Benchmark for Ce2Co5B2 (P63/mmc)

Volume: calculated: r2SCAN 12.15 Å³/atom | expt.: 12.58 Å³/atom (diffraction)